DFT results

tantalum niobium tungsten silicide (TaNbW2Si8) (Cmm2), Cmm2 order with 25% unlike pairs | PET-OMAD-S (machine-learned potential) | heat of formation -0.48 eV atom⁻¹
Ir2CoPtAl4 intermetallic (Cmmm) | LDA | D(E) averaged from about 0.2 eV below to about 0.2 eV above EF 0.472 states/eV per atom | degree of spin polarisation around EF -5.51 % | highest spin moment of any atom 0.449 μ_B
WMo2S6 (Cm), -0.75% uniaxial strain along [010] | PBE+D3(BJ) | first-shell Mo bond distance (max.) 2.410 Å | mean strain normal to the load axis 0.160 %
lithium vanadium fluoride (LiVF3) (P6_3/mmc), on the lattice of LiTaF3 | HSE | theoretical electronic band gap 3.16 eV
barium hafnium titanium oxide (Ba3HfTi2O9) (Pmm2) | PBE0 | theoretical electronic band gap 4.34 eV
barium strontium titanium oxide (BaSrTi2O6) (Pm), +1.5% uniaxial strain along [010] | GGA-PBE (remark: doubtful: the cells may differ in a second way, such as a distortion that only some of them made, so their differences needn't come from the stated change) | theoretical electronic band gap 1.80 eV; vs measured: Ba0.5Sr0.5TiO3 (alloy, Pm-3m): optical gap 3.96 eV (film)
rutile WO2 (P42/mnm) | LDA | cell volume per atom 10.8 Å3/atom; vs measured: WO2 (P21/c): volume 11.09 Å³/atom (diffraction)
GeO8SiZr2 (Cmmm) | optB88-vdW | me* 0.42 m₀
AgAlPCl (R3m) | LDA (remark: doubtful: it includes the strain energy of another functional's geometry) | heat of formation -0.44 eV atom⁻¹
rocksalt InN | GFN1-xTB (tight binding) | cell volume per atom 14.3 Å3/atom; vs measured: InN (P63mc): volume 15.39 Å³/atom (diffraction)
ordered Ga0.25Al0.75As (P2/m), -1% biaxial strain in the (100) plane | PBE+D3 | D(E) averaged from about 0.2 eV below to about 0.2 eV above EF 0.325 states/eV per atom
AgTe (F-43m) | PW91 (remark: doubtful: it includes the strain energy of another functional's geometry) | E − E(Pnma) 98.72 meV per atom
Fe2Co3Ni intermetallic (P3m1), +3% biaxial strain in the (11-20) plane, other dimensions held | GGA-PBE | net magnetization 1.84 μB per atom
sodium lithium niobium oxide (NaLiNb2O6) (R3), +0.8% biaxial strain in the (0001) plane | PET-OMAD-S+D3(BJ) (machine-learned potential) | cell volume per atom 11.6 Å3/atom
B-type O3Y2 | vdW-DF-cx | cell volume per atom 13.6 Å3/atom; vs measured: O3Y2 (Ia-3): volume 14.90 Å³/atom (295 K, diffraction)
strontium hafnium zirconium oxide (Sr2HfZrO6) (I4/m) | r²SCAN | me* 0.67 m₀